First-principles data

tetragonal CaAgAs (I4/mmm) was studied in PET-OMAD-S (machine-learned potential), where its volume equals 21 Å³/atom. In the lab, CaAgAs (P-62m) shows a volume of 21.32 Å³/atom (diffraction). cubic Sc5CuS8 (F-43m) was studied in DFT-PBEsol, where its volume equals 20 Å³/atom. Within TM, GeSiC2 (P-4m2) (-1.2% biaxial strain in the (001) plane) is found to have a volume of 11 Å³/atom. Within MS0, Ti3Si5 (P-62m) is found to have a volume of 14 Å³/atom. orthorhombic Ga4AlAs2Bi3 (Imm2) was studied in DFT-PBEsol, where its volume equals 28 Å³/atom. tetragonal In2Al2P3As (P-4m2) was studied in PBEsol+D3(BJ), where its volume equals 23 Å³/atom. Within DFT (r2SCAN), ScAlN2 (Pmmn) (-1.5% uniaxial strain along [100]) is found to have a volume of 10 Å³/atom. Sn2SiGe (Imm2) was studied in DFT-PBEsol, where its volume equals 28 Å³/atom. Within DFT-PBEsol, TiAg3 (P63/mmc) (-2% biaxial strain in the (0001) plane) is found to have a volume of 16 Å³/atom. α-Sn (Fd-3m) was studied in DFT (LDA), where its volume equals 34 Å³/atom. Measurements on Sn (Fd-3m) find a volume of 34.19 Å³/atom (diffraction). Within DFT-PBEsol, orthorhombic K2Li2TiTe4 (C222) is found to have a volume of 32 Å³/atom. Within DFT-PBEsol, tetragonal Y2Sc2Sn2N (I4/mmm) is found to have a volume of 22 Å³/atom.